Calculated properties

PET-OMat-S (machine-learned potential) predicts that NiCu2 (Cmcm) has a maximum zone-centre vibrational frequency of the computational cell of 268.8 1/cm.
HLE17 predicts that Ca2BaSb2 (P-3m1) has a CBM effective mass of 0.72 m₀.
PET-MAD-S 1.6 (machine-learned potential) gives Zn3Hg2MgS6 (P3m1) (at 0.5 GPa) (remark: without LO-TO splitting) a highest optical phonon frequency at Γ of 392 1/cm.
TM gives Cd4SnSe3Te2 (R3m) (remark: doubtful: it includes the strain energy of another functional's geometry) an E_f of -0.40 eV atom⁻¹.
PET-OMat-S (machine-learned potential) gives In4BAs5 (R3m) (on the lattice of In4BSb5) (remark: without LO-TO splitting) a highest optical phonon frequency at Γ of 501 1/cm.
PBEsol gives Sc3GaN4 (Pmmn) a volume per atom of 10.7 A^3/atom.
PBEsol gives K2Bi2O2SSe (P4mm) (remark: doubtful: it includes the strain energy of another functional's geometry) an E_f of -0.82 eV atom⁻¹.
PBEsol gives KRbCs2F4 (P2/m) a static k value of 8.8.
HSE06 gives Ni2CaSi2N (I4/mmm) an E_f of -0.77 eV atom⁻¹.
PBEsol gives Cu3GeN (Pm-3m) an electronic density of states near the Fermi level (within about 0.2 eV) of 0.443 states/eV per atom, an arithmetic mean of the Voigt and Reuss shear moduli of 23.89 GPa, a VRH-averaged elastic modulus E of 67.93 GPa, an elastic modulus C11 of 191.7 GPa, an elastic modulus C12 of 120.6 GPa and an elastic modulus C44 of 18.21 GPa.
MS0 predicts that CuCaSb (P63/mmc) has a volume per atom of 23.3 A^3/atom. Experiment gives CuCaSb (P63/mmc) a volume of 23.29 Å³/atom (diffraction).
PET-MAD-S 1.6+D3(BJ) (machine-learned potential) gives CdCs2H4 (I4/mmm) a volume per atom of 19.5 A^3/atom.